Calculated properties

CuAlTi2O6 (space group R3, no. 146), -2.25% biaxial strain in the (0001) plane
functional: DFT (PBEsol)
atomic volume: 9 Å3/atom

SrZn5 (space group P6/mmm, no. 191), on the lattice of CaZn5
functional: PW91
average DOS within approximately ±0.2 eV of the Fermi level: 0.348 states/eV per atom

WMoBi2I2 (space group P-6m2)
functional: rev-vdW-DF2
atomic volume: 26 Å3/atom

Sn3GeO4, 2D form
functional: r2SCAN+rVV10
E_vac − E_CBM: 2.6 eV

ScZnInO4 (space group R3m, no. 160), +0.75% biaxial strain in the (11-20) plane
functional: DFT (PBEsol)
atomic volume: 13 Å3/atom

Li2VSe2 (space group P-4m2), P-4m2 order with 33% unlike pairs
functional: PET-OMat-S (machine-learned potential)
configurational energy relative to the ordered P-4m2 structure containing 67% unlike pairs: 56.57 meV per atom

MgCdZn2O4 (space group C2), C2 order
functional: r2SCAN meta-GGA
theoretical energy gap: 1.4 eV

NbW2MoS8 (space group P3m1, no. 156), +2% biaxial strain in the (0001) plane
functional: PBE+D3(BJ)
remark: doubtful
average DOS within approximately ±0.4 eV of the Fermi level: 0.190 states/eV per atom

SrMg2As2 (space group P-3m1, no. 164)
functional: HSE06@PBE
theoretical lowest direct band-gap energy E_dir: 2.192 eV

Er2CuAl3 (space group R-3m, no. 166), +1.6% uniaxial strain along [0001]
functional: DFT-LDA
unit cell dimension a: 5.404 Å
cell length c: 12.88 Å
mass density: 7.325 g/cm3
nearest-neighbor distance averaged over all atoms: 2.811 Å
shortest Cu–neighbor distance in the first coordination shell: 2.654 Å
longest Cu bond length in the first coordination shell: 2.654 Å

Zr2TiO6 (space group P-3m1, no. 164)
functional: r2SCAN meta-GGA
theoretical lowest direct band-gap energy E_dir: 2.400 eV

CuHfN2 (space group P3m1, no. 156)
functional: PET-MAD-S 1.6 (machine-learned potential)
lowest optical phonon frequency at Γ (imaginary shown as negative): 103.7 cm-1

MgZnS2 (space group R3m, no. 160)
functional: DFT (PBE)
atomic volume: 22 Å3/atom

CoNi2Cu2 (space group R3m, no. 160)
functional: r2SCAN meta-GGA
atomic volume: 11 Å3/atom

Co2NiSi6 (space group P-3m1, no. 164), -2.4% uniaxial strain along [0001]
functional: MACE-MPA-0 (machine-learned potential)
atomic volume: 13 Å3/atom

wurtzite AlSb, -0.5% biaxial strain in the (11-20) plane
functional: DFT (PBEsol)
out-of-plane strain ε⊥ for the (11-20) orientation: 0.349 %

Al3GaN4 (space group P3m1, no. 156), at 1.5 GPa
functional: CHGNet 0.3.0 (machine-learned potential)
atomic volume: 11 Å3/atom

rhombohedral perovskite LaAlO3, +3% biaxial strain in the (11-20) plane
functional: TPSS
conduction-band effective mass: 0.53 m0

Na3LiS4 (space group P-3m1), -2.4% biaxial strain in the (0001) plane
functional: DFT (PBEsol)
unit cell dimension a: 4.270 Å
cell length c: 9.851 Å
mass density: 2.180 g/cm3
nearest-neighbor distance averaged over all atoms: 2.466 Å
shortest Na–neighbor distance in the first coordination shell: 2.691 Å
longest Na bond length in the first coordination shell: 2.881 Å

W3Mo4 (space group Fmmm, no. 69), -1.6% biaxial strain in the (001) plane
functional: DFT (PBE)
atomic volume: 16 Å3/atom

corundum-type Rh2O3, +3% biaxial strain in the (0001) plane
functional: DFT (PBEsol)
strain energy: 18.19 meV per atom
average in-plane normal stress (+ tensile, − compressive): 9.290 GPa

Pd5Co3Ni2 (space group Cmmm, no. 65), on the lattice of Fe5Co3Ni2
functional: DFT (PBE)
net magnetic moment μ: 0.8 Bohr magnetons per atom

W2GeSi3 (space group Amm2, no. 38), -3% biaxial strain in the (100) plane
functional: PBE+SOC
remark: doubtful
average DOS within approximately ±0.2 eV of the Fermi level: 0.087 states/eV per atom

WAl5 (space group P6322, no. 182)
functional: DFT (PBE)
unit cell dimension a: 4.909 Å
cell length c: 8.890 Å
mass density: 5.705 g/cm3
nearest-neighbor distance averaged over all atoms: 2.756 Å
measured: WAl5 (δ, hexagonal, P63): density 5.71 g/cm³ (X-ray)

cubic BAs (space group F-43m, no. 216)
functional: r2SCAN+D3(BJ)-ATM
atomic volume: 14 Å3/atom
measured: volume 13.63 Å³/atom (diffraction)

FeB-type MnB, +2% uniaxial strain along [100]
functional: PW91
net magnetic moment μ: 0.9 Bohr magnetons per atom
measured: unstrained MnB (Pnma): saturation moment per atom 0.96 μB

Fe3NiB2 (space group Fmm2), -1% uniaxial strain along [001]
functional: MACE-MPA-0 (machine-learned potential)
atomic volume: 9 Å3/atom

MnCo3 (space group Pm-3m)
functional: DFT-LDA
remark: doubtful
net magnetic moment μ: 0.4 Bohr magnetons per atom
measured: Co0.75Mn0.25 (alloy, Fm-3m): saturation moment per atom 0.5 μB (magnetisation)

Lu2ScNb (space group Pmm2, no. 25), on the lattice of Y2ScNb
functional: DFT-LDA
average DOS within approximately ±0.2 eV of the Fermi level: 1.177 states/eV per atom
mean carrier speed at the Fermi energy: 2.272 10⁵ m/s

Pb2ZrSnO6 (space group I4/m, no. 87), at 8 GPa
functional: DFT (PBEsol)
relative volume change: -4.354 %

Fe2CoAl (space group P4/mmm, no. 123)
functional: EAM (force field)
remark: doubtful: it relaxed to a cell whose proportions differ from the given one's by over 8%
elastic constant C44: 89.90 GPa
Poisson's ratio (Voigt–Reuss–Hill average): 0.314
longitudinal wave velocity of the polycrystalline aggregate: 5.548 km s⁻¹
S-wave velocity of the polycrystalline material: 2.889 km s⁻¹
θD from the mean sound velocity: 415.8 K

MoAsBr (space group R3m), at 0.5 GPa
functional: PBE+D3(BJ)
unit cell dimension a: 3.254 Å
cell length c: 19.20 Å
mass density: 7.094 g/cm3
nearest-neighbor distance averaged over all atoms: 2.563 Å
shortest Br–neighbor distance in the first coordination shell: 2.586 Å
longest Br bond length in the first coordination shell: 2.586 Å